Computed values

Q: What does DFT (r2SCAN) give for a phosphorus-for-tin substitution (next to 2 Ge, 1 Si and 1 Sn) in Ge3 Si2 Sn3 (space group Pm, No. 6) (1-in-12 replacement)?
A: The lattice parameter a is 7.249 Å, the unit cell dimension b is 4.190 Å, the lattice parameter c is 7.237 Å, the doped-site bond distance d_avg, averaged over the 4 nearest neighbours is 2.441 Å and the volume change per atom is -1.720 %.

Q: What does DFT (r2SCAN) give for Ge1 Sn1 Sr1 (space group P3m1, No. 156)?
A: The lattice parameter a is 4.345 Å and the lattice parameter c is 5.399 Å.

Task: estimate the r²SCAN+D3(BJ) result for a phosphorus-for-sulfur substitution (site 1 of 7) in Hf3 S7 Se1 Zr1 (space group P3m1, No. 156) (1-in-28 replacement).
Answer: lattice parameter a 3.656 Å, lattice parameter c 23.44 Å, doped-site bond distance d_avg, averaged over the 3 nearest neighbours 2.575 Å and volume change per atom -0.814 %

Task: estimate the DFT (PBEsol) result for a gadolinium-for-bismuth substitution in Bi2 O9 Si3 (space group P63/m, No. 176) (1-in-4 replacement).
Answer: lattice parameter a 6.726 Å, lattice parameter c 9.732 Å, doped-site bond distance d_avg, averaged over the 3 nearest neighbours 2.205 Å and volume change per atom -0.874 %

Task: estimate the DFT (r2SCAN) result for Al1 I1 O6 Ra1 (space group P312, No. 149).
Answer: lattice parameter a 5.075 Å and lattice parameter c 6.009 Å

Task: estimate the DFT (r2SCAN) result for Mg1 Pd1 Y1 (space group P-62m, No. 189).
Answer: lattice parameter a 7.435 Å, lattice parameter c 4.069 Å, crystal density 5.616 g cm⁻³, ⟨d_NN⟩ 2.858 Å and shortest nearest-neighbor distance 2.723 Å

Q: What does hybrid DFT (HSE06) give for S1 Se1 Zn2 (space group R3m, No. 160)?
A: The lattice parameter a is 3.929 Å, the lattice parameter c is 19.27 Å, the crystal density is 4.673 g cm⁻³, the ⟨d_NN⟩ is 2.377 Å and the average nearest-neighbor distance around S (CN = 4) is 2.373 Å.

Q: What does DFT (r2SCAN) give for W2Ag2CuAl3 (space group P4mm)?
A: The lattice parameter a is 3.801 Å and the lattice parameter c is 8.390 Å.

Q: What does DFT (r2SCAN) give for As2 Mn1 Ni1 Sr1 (space group I-4m2, No. 119)?
A: The lattice parameter a is 4.017 Å and the lattice parameter c is 12.28 Å.

Task: estimate the DFT (r2SCAN) result for a tantalum-for-niobium substitution in Hf3 Mo2 N6 Nb1 (space group R3, No. 146) (1-in-4 replacement).
Answer: lattice parameter a 5.158 Å, lattice parameter c 17.33 Å, doped-site bond distance d_avg, averaged over the 6 nearest neighbours 2.211 Å and volume change per atom -0.033 %

Q: What does DFT (r2SCAN) give for a phosphorus-for-gallium substitution in hexagonal InGaO3 (space group P63/mmc, No. 194) (1-in-6 replacement)?
A: The lattice parameter a is 3.362 Å, the lattice parameter c is 11.99 Å, the doped-site bond distance d_avg, averaged over the 5 nearest neighbours is 1.678 Å and the volume change per atom is 1.329 %.

Task: estimate the DFT (r2SCAN) result for C2 Mo3 N2 Zr1 (space group C2/m, No. 12).
Answer: lattice parameter a 12.48 Å, unit cell dimension b 2.987 Å and lattice parameter c 5.123 Å

Task: estimate the DFT (r2SCAN) result for Mn substituting for Co (next to 4 Co and 8 Ni) in WCo3Ni4 (space group I4/mmm) (1 in 12).
Answer: lattice parameter a 3.499 Å, lattice parameter c 14.73 Å, doped-site bond distance d_avg, averaged over the 12 nearest neighbours 2.547 Å and volume change per atom 0.774 %

Task: estimate the DFT (r2SCAN) result for a lithium-for-silver substitution in Ag2 Mg13 (space group P-1, No. 2) (1-in-6 replacement).
Answer: lattice parameter a 5.871 Å, unit cell dimension b 7.564 Å, lattice parameter c 8.024 Å, doped-site bond distance d_avg, averaged over the 9 nearest neighbours 2.989 Å and volume change per atom 0.368 %

Task: estimate the DFT (r2SCAN) result for an oxygen-for-sulfur substitution (site 1 of 2) in bowieite (Rh2S3) (1-in-24 replacement).
Answer: lattice parameter a 8.498 Å, unit cell dimension b 5.971 Å, lattice parameter c 6.119 Å, doped-site bond distance d_avg, averaged over the 4 nearest neighbours 2.292 Å and volume change per atom -1.464 %

Task: estimate the DFT (r2SCAN) result for KInTe2 (space group I4/mcm).
Answer: lattice parameter a 8.730 Å and lattice parameter c 7.388 Å
When KInTe2 (I4/mcm) is measured, a = 8.52, c = 7.39 Å.

Q: What does r²SCAN+D3(BJ) give for a palladium-for-platinum substitution in 1T-PtS2 (5.56% Pd substitution)?
A: The lattice parameter a is 3.551 Å, the lattice parameter c is 5.083 Å, the doped-site bond distance d_avg, averaged over the 6 nearest neighbours is 2.393 Å and the volume change per atom is -0.174 %.

Q: What does DFT (r2SCAN) give for La4 Mg3 Sc1 (space group P4/mmm, No. 123)?
A: The lattice parameter a is 3.950 Å, the lattice parameter c is 16.12 Å, the crystal density is 4.446 g cm⁻³, the ⟨d_NN⟩ is 3.433 Å and the shortest nearest-neighbor distance is 3.418 Å.

Q: What does r²SCAN+D3(BJ) give for a gallium-for-manganese substitution in Ag2 I4 Mn1 (space group P-42m, No. 111) (1-in-4 replacement)?
A: The lattice parameter a is 6.559 Å, the lattice parameter c is 5.866 Å, the doped-site bond distance d_avg, averaged over the 4 nearest neighbours is 2.849 Å and the volume change per atom is -0.223 %.

Q: What does DFT (r2SCAN) give for a ruthenium-for-lead substitution in pyrite-type PbO2 (1-in-8 replacement)?
A: The lattice parameter a is 5.325 Å, the doped-site bond distance d_avg, averaged over the 6 nearest neighbours is 1.989 Å and the volume change per atom is -2.323 %.

Q: What does DFT (r2SCAN) give for a lithium-for-silver substitution (site 3 of 3) in Ag4 Al3 Ca2 Zn1 (space group P-4m2, No. 115) (1-in-16 replacement) (remark: doubtful: the cells may differ in a second way, such as a distortion that only some of them made, so their differences needn't come from the stated change)?
A: The lattice parameter a is 4.458 Å and the lattice parameter c is 10.41 Å.

Q: What does DFT (r2SCAN) give for Mo substituting for Al in Co2AlSi2 (space group P-3m1) (1 in 6)?
A: The lattice parameter a is 3.911 Å, the lattice parameter c is 4.603 Å, the doped-site bond distance d_avg, averaged over the 6 nearest neighbours is 2.376 Å and the volume change per atom is 1.367 %.

Q: What does DFT (PBEsol) give for a bismuth-for-yttrium substitution (site 2 of 2) in La2 Sc1 Te6 Y3 (space group C2/m, No. 12) (11.1% Bi substitution)?
A: The lattice parameter a is 19.24 Å, the unit cell dimension b is 4.395 Å, the lattice parameter c is 8.565 Å, the doped-site bond distance d_avg, averaged over the 6 nearest neighbours is 3.264 Å and the volume change per atom is 1.634 %.

Task: estimate the DFT (r2SCAN) result for Y1 Zn6 Zr1 (space group P-6m2, No. 187).
Answer: lattice parameter a 6.022 Å, lattice parameter c 4.344 Å, crystal density 6.968 g cm⁻³, ⟨d_NN⟩ 2.739 Å and average nearest-neighbor distance around Zr (CN = 12) 2.934 Å